| Crystal | Symmetry | System | Method | Remark | Result | expt. |
|---|---|---|---|---|---|---|
| TiCu3 | P63/mmc | - | r2SCAN+SOC | - | energy of formation -0.02 eV/atom | - |
| Li2NaTaS4 | P-42m, no. 111 | - | DFT (PBEsol) | without LO-TO splitting | top optical phonon 448 cm-1 | - |
| La2GaAl2Ge | P-6m2, no. 187 | - | PET-OMat-S (machine-learned potential) | - | lowest optical phonon at the zone centre (negative if imaginary) 53.45 cm⁻¹ | - |
| TiRu3RhAl3 | Amm2 | - | DFT (PBEsol) | - | volume 13.4 Å³/atom | - |
| NbV2S3 | R32, no. 155 | - | HSE06 hybrid DFT | doubtful: it includes the strain energy of another functional's geometry | energy of formation -0.95 eV/atom | - |
| BaAg2O2 | I41/amd, no. 141 | - | DD-r2SCANH | - | calculated band gap 3.55 eV | - |
| titanium arsenide | P63/mmc, no. 194 | pressure: 5 GPa | r2SCAN meta-GGA | - | resistivity from phonons at 300 K (in the basal plane) 29.18 μΩ cm; resistivity from phonons at 300 K (along c) 38.89 μΩ cm; electron-phonon coupling constant λ 0.176; electrons' mean free path at 300 K 7.710 nm | - |
| sodium metaborate | I-42d, no. 122 | - | r2SCAN meta-GGA | - | volume 8.4 Å³/atom | NaBO2 (R-3c): volume 11.08 Å³/atom (diffraction) |